First-principles data

Ca<sub>3</sub>AuIn<sub>3</sub>SiGe (P-6, #174) was studied in GGA-PBEsol, where its ΔH<sub>f</sub> equals -0.59 eV per atom.

Within GGA-PBEsol, caesium lead triiodide (CsPbI<sub>3</sub>) (Cmcm, #63) is found to have a ΔH<sub>f</sub> of -1.20 eV per atom. Experiment gives CsPbI3 (Pnma) a formation enthalpy of -538.9 kJ/mol (solution calorimetry in DMSO).

Within SCAN+rVV10, intermetallic Ba<sub>2</sub>Pt<sub>2</sub>Al (R-3m, #166) (remark: doubtful: it includes the strain energy of another functional's geometry) is found to have a ΔH<sub>f</sub> of -0.93 eV per atom.

NaPdO<sub>6</sub>I (P312, #149) was studied in GGA-PBEsol, where its ΔH<sub>f</sub> equals -0.74 eV per atom.